DFT results

| formula | symmetry | system | theory | remark | result | observed |
|---|---|---|---|---|---|---|
| KCr5Se8 | C2/m | neutral Cr vacancy (site 2 of 3), 28-atom cell | r2SCAN+rVV10 | doubtful: the moment doesn't fit the electron count, so bands are partly filled on this k-mesh | calculated gap between the highest occupied and lowest unoccupied levels 0.000 eV | - |
| CCuNS | Cmc2_1 | - | PET-OMAD-S (machine-learned potential) | - | average volume per atom 16.6 Å3/atom | CCuNS (Pbca): volume 16.53 Å³/atom (diffraction) |